Calculated properties

Tb2Te2Se (Pnma, No. 62)
functional: r²SCAN+rVV10
ΔEf: -1.79 eV/atom

ZrS3 (P2_1/m, No. 11)
functional: vdW-DF3-opt2
ΔEf: -1.34 eV/atom
observed: formation enthalpy -1.606 eV/atom (powder, assessed value from Chemical Thermodynamics of Zirconium)

Li2Ti4N5 (P-3m1, No. 164)
functional: r2SCAN
ΔEf: -1.62 eV/atom

La3Ga5O12 (Ia-3d, No. 230)
functional: r2SCAN
ΔEf: -2.75 eV/atom

ZnGa35N36 (P3m1, No. 156)
functional: r2SCAN
ΔEf: -0.62 eV/atom

Ac2TeSe (P4/mmm, No. 123)
functional: r²SCAN+rVV10
ΔEf: -1.78 eV/atom

Nd2Rh2Al (Fdd2, No. 43)
functional: r2SCAN
ΔEf: -0.82 eV/atom

Ga5O6N (C2/m, No. 12)
functional: r²SCAN+rVV10
ΔEf: -1.87 eV/atom

Li2La3AlTa2O12 (I4_1/acd, No. 142)
functional: HSE06
ΔEf: -3.20 eV/atom

Mg3Sb2O8 (I-42d, No. 122)
functional: r2SCAN
ΔEf: -2.15 eV/atom

Li7AgCo8C32O32 (R3m)
functional: r2SCAN
ΔEf: -0.81 eV/atom

Fe6Co6Si5Te3 (P-6)
functional: r2SCAN
ΔEf: -0.04 eV/atom

Cu6NbO8 (I422)
functional: r2SCAN
ΔEf: -1.12 eV/atom

Ca3GeSe2S2 (Pmn2_1, No. 31)
functional: r²SCAN+rVV10
ΔEf: -1.85 eV/atom

AgHfTe (P4/nmm, No. 129)
functional: r2SCAN
ΔEf: -0.27 eV/atom

3R-AgScO2
functional: HSE06
ΔEf: -2.39 eV/atom